Calculated properties

C16H10O4S10 (P-1), at 2 GPa
functional: PET-MAD-S 1.6+D3(BJ) (machine-learned potential)
cell volume per atom: 11.7 A^3/atom
experiment: C16H10O4S10 (P-1) at ambient pressure: volume = 13.41 Å³/atom (110 K, diffraction)

cubic Mn2CuSi (F-43m)
functional: SevenNet-l3i5 (machine-learned potential)
lowest optical phonon frequency at Γ (imaginary shown as negative): 121.1 cm⁻¹